Task: estimate the LDA result for rhombohedral In2Al3N2Sb3 in #160.
Answer: atomic volume 22 Å³ per atom

Q: What does GGA-PBEsol give for L10 CoPt in #123?
A: The atomic volume is 13 Å³ per atom.
In the lab, it shows a volume of 13.34 Å³/atom (diffraction).

Q: What does AM05+SOC give for tetragonal Mg4TiAg in #123?
A: The N(E) within ~0.2 eV of E_F is 0.650 states/eV per atom.

Q: What does GGA-PBEsol give for monoclinic ordered CuTa0.25Nb0.75O3 in #5?
A: The atomic volume is 14 Å³ per atom.

Task: estimate the r²SCAN result for tetragonal ordered In0.75Ga0.25As in #115 (under biaxial strain of +0.75% in the (110) plane).
Answer: energy relative to the unstrained structure 0.826 meV/atom and ⟨σ_∥⟩ (tension positive) 0.647 GPa

Task: estimate the HSE12s result for NiCo2Al3 in P4/mmm.
Answer: lowest q = 0 optical phonon frequency ν_opt (minus sign if imaginary) 154.1 cm^-1

Q: What does LDA give for tetragonal Ba2ZnCu in #123?
A: The atomic volume is 29 Å³ per atom.

Q: What does QSGW give for cubic Na3TeF in #221?
A: The calculated min. direct gap is 5.193 eV.

Task: estimate the TM result for CdSnO3 in R3c.
Answer: hole eff. mass (directional harmonic avg.) 2.309 m_e

Q: What does r²SCAN give for stannite Cu2HgGeTe4 in I-42m?
A: The ρ_calc is 6.591 g/cm^3, the average distance from each atom to its closest neighbor is 2.613 angstrom, the unit cell dimension a is 6.187 angstrom, the lattice parameter c is 11.99 angstrom and the mean distance between the germanium site and the 4 closest atoms is 2.642 angstrom.
When it is measured, the density is 6.743 g/cm³ (tetragonal, calculated from X-ray cell) and a = 6.114, c = 11.928 Å (tetragonal).

Q: What does HSE06+D3 give for 3R-molybdenum disulfide (under +3.6% shear between [1-100] and [0001]) (remark: without LO-TO splitting)?
A: The highest Γ-point phonon frequency is 495 cm^-1.
As measured, unstrained MoS2 (P63/mmc) has a highest zone-centre phonon of 470 cm⁻¹ (300 K, infrared reflectivity).

Task: estimate the r²SCAN result for antifluorite magnesium silicide (-2.4% [001] uniaxial strain).
Answer: lowest q = 0 optical phonon frequency ν_opt (minus sign if imaginary) 262.9 cm^-1

Q: What does GGA-PBEsol give for trigonal YScGaN3 in #156?
A: The atomic volume is 12 Å³ per atom.

Task: estimate the PBEsol+SOC result for LuCo2 in I41/amd.
Answer: N(E) within ~0.4 eV of E_F 1.234 states/eV per atom, maximum site-projected spin moment 1.019 μ_B and magnitude of the largest atomic orbital magnetic moment 0.080 μ_B

Q: What does GGA-PBEsol give for trigonal Ti2Mo3WC3 in #156?
A: The formation energy from the elements is -0.4 eV per atom.

Task: estimate the LDA result for rhombohedral CaHfN2 in #166.
Answer: N(E) within ~0.2 eV of E_F 0.486 states/eV per atom and mean magnitude of the group velocity on the Fermi surface 3.296 10⁵ m/s

Q: What does r²SCAN give for tetragonal Al2TeSe4 in #87 (under biaxial strain of -1% in the (001) plane)?
A: The unit cell dimension a is 7.611 angstrom, the lattice parameter c is 6.384 angstrom, the ρ_calc is 4.467 g/cm^3, the average distance from each atom to its closest neighbor is 2.472 angstrom, the distance from tellurium to the closest atom in its first coordination shell is 2.836 angstrom and the longest Te bond length in the first coordination shell is 2.836 angstrom.

Task: estimate the GGA-PBEsol result for RbNa2AgS2 in Pnnm.
Answer: mean high-frequency relative permittivity 3.875 and directionally averaged long-wavelength refractive index 1.968

Q: What does HISS give for triclinic RhO2F6 in #2?
A: The net magnetization is 0.1 μB per atom.

Q: What does GGA-PBEsol give for tetragonal Sr2Mn2OTe2F2 in #139?
A: The net magnetization is 0.0 μB per atom.

Task: estimate the r²SCAN result for triclinic TaNb2Ru3Ni3Cu3 in #2.
Answer: N(E) within ~0.4 eV of E_F 0.367 states/eV per atom, Γ-point frequency of the computational cell's topmost phonon branch 259.9 cm^-1 and ΔE_mix vs. Pmmm NbRuNiCu and Pmmm TaRuNiCu 0.086 meV/atom

Q: What does MS0 give for InGa2AsSb2 in P3m1 (-1.5% biaxial strain in the (10-10) plane)?
A: The atomic volume is 28 Å³ per atom.

Task: estimate the SevenNet-l3i5 (machine-learned potential) result for ilmenite-type manganese metastannate (remark: not the ground state).
Answer: lowest q = 0 optical phonon frequency ν_opt (minus sign if imaginary) 118.7 cm^-1

Task: estimate the r2SCAN-L result for In3AsSeS in C2.
Answer: atomic volume 24 Å³ per atom